DFT results

Formula & Space group & Case & Theory & Remark & Calculated band gap [eV] & experiment \\
\hline
VPd2Pt & P4/mmm & -2.4% biaxial strain in the (100) plane, other dimensions held & HSE06 & - & 0.00 & - \\
tetragonal BaGa3Al & I4mm & - & HISS & - & 0.00 & - \\
orthorhombic Ru5Rh3 & Amm2 & - & HSEsol & - & 0.00 & - \\
NaSnH & P21/m & - & HLE17 & - & 0.32 & - \\
rhombohedral ordered MgS0.5Se0.5 & R-3m & +1% (0001) biaxial strain, out-of-plane dimension fixed & evGW0@r2SCAN & - & 3.61 & - \\
monoclinic silver gallium sulfide & Cc & - & mTASK & - & 2.50 & AgGaS2 (I-42d): band gap = 2.7 eV \\
rhombohedral ordered In0.2Al0.8N & R3m & - & DD-PBE0 & - & 2.91 & In0.2Al0.8N (alloy, P63mc): band gap = 4.24 eV (film, along c, 300 K, spectroscopic ellipsometry) \\
orthorhombic ordered BaSe0.25Te0.75 & Cmmm & - & HSE06 & - & 2.39 & - \\
orthorhombic LuScTe2BrCl & Pmm2 & ε_biax = +1.5% in the (001) plane & HISS & - & 1.78 & - \\
orthorhombic ordered FrCs3Te1.5Se0.5 & Fmm2 & - & HSE06 & - & 2.40 & - \\
orthorhombic Y2AgGa & Amm2 & - & HSE06 & - & 0.00 & - \\
rhombohedral NaRhSe2 & R3m & - & HSE06 & - & 1.47 & - \\
tetragonal ordered Sn0.5Ge0.5O2 & I-4m2 & - & HSE06 & - & 3.16 & - \\
cubic beryllium oxide & Fm-3m & - & LDA & - & 8.28 & BeO (P63mc): band gap = 10.4 eV \\
trigonal In3GaAl2N6 & P3m1 & +2.4% (0001) biaxial strain, out-of-plane dimension fixed & r²SCAN & - & 0.82 & - \\
MnNi3Ga2 & P-3m1 & - & r²SCAN & - & 0.00 & - \\
orthorhombic CsMgAgSe2 & Cmme & - & GGA-PBEsol & - & 2.16 & - \\
YScAl2N4 & R3m & -2.4% biaxial strain in the (10-10) plane & mBJ & - & 1.06 & - \\
rhombohedral bismuth oxide & R3m & - & HSE06+D3 & doubtful: two programs disagree under rev-vdW-DF2 & 3.32 & Bi2O3 (α): band gap = 2.85 eV (indirect) \\
tetragonal Hf2NbAl & P4/mmm & - & WC & - & 0.00 & - \\
tetragonal Cs2ZnSnTe4 & I-42m & - & vdW-DF-C09 & - & 0.57 & - \\
HgZnSe2 & R3m & - & HSE06 & - & 0.59 & - \\
tetragonal V2Ag3 & I4/mmm & - & PBEsol+SOC & - & 0.00 & - \\
hexagonal Ta4Pt3 & P6/mmm & - & optB86b-vdW & - & 0.00 & - \\